Computed values

Crystal  Symmetry  Case  Theory  Result  expt.
SiS2  I4/mcm, #140  on the lattice of SiSe2  rev-vdW-DF2  hole mass (harmonic mean over directions) 2.001 m_e  -
zirconium niobium antimonide Zr2NbSb  Ama2, #40  -  DFT (PBEsol)  density of states within about 0.2 eV of the Fermi level 1.366 states/eV per atom  -
Cs2RbVOF5  I4mm, #107  -  DFT (PBEsol)  energy of formation -2.83 eV per atom  -
SiO2  Ia-3d, #230  -0.75% biaxial strain in the (111) plane  DFT (PBEsol)  mean electronic relative permittivity 2.058; long-wavelength refractive index (mean over directions) 1.435; birefringence (extraordinary less ordinary index) 0.005  unstrained SiO2 (phase not stated): electronic permittivity = 2.3 (from n squared); unstrained SiO2 (quartz, P3121): size of the birefringence = 0.009 (amethyst quartz); unstrained SiO2 (α-quartz, P3121): refractive index = 1.5442 (at 589.2 nm)
Sr-Ga-Bi compound Sr2Ga2Bi  Cmmm, #65  +1% biaxial strain in the (001) plane  DFT (PBEsol)  computed band gap 0.00 eV  -
Hg6SSeTe4  P3m1, #156  -  MACE-MPA-0 (machine-learned potential)  lowest optical phonon at the zone centre (negative if imaginary) 15.40 cm⁻¹  -
SiCl2F3I  Cmce, #64  at 1 GPa  r²SCAN+D4+SOC  computed smallest direct gap 2.694 eV  -
manganese telluride MnTe2  P63mc, #186  -  TPSS  density of states within about 0.2 eV of the Fermi level 0.458 states/eV per atom; spin polarisation near the Fermi level 58.88 %; largest spin moment on one atom 3.324 μB  MnTe2 (pyrite, Pa-3): ordered moment = 5 μB (for Mn)
BaCoZnAl  R3m  -  DFT (PBEsol)  volume 22.1 Å³ per atom  -
lithium lanthanum ruthenium oxide LiLa2RuO6  C2/m, #12  -  SevenNet-l3i5 (machine-learned potential)  volume 12.6 Å³ per atom  LiLa2RuO6 (P21/c): volume = 12.20 Å³/atom (diffraction)
MgCd4S4Te  R3m, #160  +2.4% uniaxial strain along [0001], other dimensions held  HISS  computed smallest direct gap 1.042 eV; energy relative to the unstrained cell 4.388 meV/atom; uniaxial stress, positive in tension 2.216 GPa  -
L12 PtNi3  -  +3% uniaxial strain along [110]  DFT (r2SCAN)  density of states within about 0.2 eV of the Fermi level 1.177 states/eV per atom; mean Fermi velocity 2.989 10⁵ m/s; spin polarisation near the Fermi level -73.81 %; largest spin moment on one atom 0.860 μB; energy relative to the unstrained cell 6.617 meV/atom; uniaxial stress, positive in tension 6.288 GPa  -
Y-Ti-Au compound YTiAu6  Pmm2, #25  -  SevenNet-l3i5 (machine-learned potential)  volume 19.0 Å³ per atom  -
niobium tungsten titanium oxide Nb2WTiO8  Cmmm, #65  -  r²SCAN+D3(BJ)  volume 11.2 Å³ per atom  -
In3Ga4PAs6  R3m  -  PET-OMat-S (machine-learned potential)  energy of formation -0.26 eV per atom  -
lithium lanthanum telluride LiLaTe2  R-3m, #166  -  HLE17  hole mass (harmonic mean over directions) 1.161 m_e  -
CdHgSTe  P3m1  +1.5% biaxial strain in the (11-20) plane, other dimensions held  DFT (PBEsol)  energy relative to the unstrained cell 3.934 meV/atom; mean in-plane stress, positive in tension 1.518 GPa  -
lutetium titanium niobium oxide Lu2TiNbO7  Cmcm, #63  -  EV93  largest spin moment on one atom 0.937 μB  -
Li-Ti-Pt-Ga compound LiTiPtGa  P-43m, #215  -  DFT (PBEsol)  reflectance at 589 nm 52.54 %; refractive index at 589 nm 3.907; extinction coefficient at 589 nm 2.975; refractive index at 193 nm 1.347; extinction coefficient at 193 nm 2.288  -
CuSi  Immm  -  BEEF-vdW  density of states within about 0.2 eV of the Fermi level 0.258 states/eV per atom; mean Fermi velocity 8.399 10⁵ m/s  -
V3As2  P4/m  -  DFT (PBEsol)  volume 14.2 Å³ per atom  volume = 14.78 Å³/atom (diffraction)
Mn4FeRu3Ni4Ga4  P-43m, #215  +1.5% uniaxial strain along [111], other dimensions held  DFT (r2SCAN)  largest spin moment on one atom 3.470 μB; uniaxial stress, positive in tension 4.982 GPa  -
CuIn6Sb2  P-62m  P-62m order with 42% unlike pairs  DFT (r2SCAN)  energy of formation 0.08 eV per atom  -
potassium silver oxide KAgO2  Pmmm, #47  -  DFT (r2SCAN)  energy of formation -0.82 eV per atom  -
Sr3CoZnO6  R-3c  no spin  DFT (r2SCAN)  density of states within about 0.4 eV of the Fermi level 0.616 states/eV per atom; energy relative to the ferromagnetic start 194.7 meV per Co atom  -
Ti-Ta-Re compound TiTaRe3  Fmm2, #42  at 20 GPa  DFT (PBEsol)  volume 14.3 Å³ per atom  -
Ba-Sr-Hg-Sn compound BaSrHgSn  F-43m, #216  -  BEEF-vdW  energy of formation -0.63 eV per atom  -
Hg-Ag-Cu-Al compound Hg4AgCuAl2  R-3m, #166  -  DFT (PBEsol)  density 11.39 g/cm³; mean distance to the nearest neighbour 2.786 Å; lattice constant a 4.569 Å; lattice constant c 24.86 Å; mean distance from the Hg site to its 14 nearest neighbours 3.100 Å  -
Al7P4Sb3  R3m  on the lattice of Ga7P4Sb3  DFT (r2SCAN)  mean distance to the nearest neighbour 2.433 Å; mean distance from the Al site to its 4 nearest neighbours 2.495 Å  -
Cs2K3AuO2Te  P-4m2, #115  -  r²SCAN+D3(BJ)-ATM  mean electron mass 1.09 electron masses  -
Hf-Ta-W compound HfTa4W5  P4/mmm, #123  +1.2% shear strain between [100] and [001]  DFT (PBEsol)  density of states within about 0.2 eV of the Fermi level 0.869 states/eV per atom; energy relative to the unstrained cell 0.736 meV/atom; shear stress 1.072 GPa  -
CrNi2In  Pm-3m  on the lattice of CrNi2Al  DFT (r2SCAN)  density of states within about 0.4 eV of the Fermi level 0.634 states/eV per atom; spin polarisation near the Fermi level 4.42 %; largest spin moment on one atom 2.568 μB  -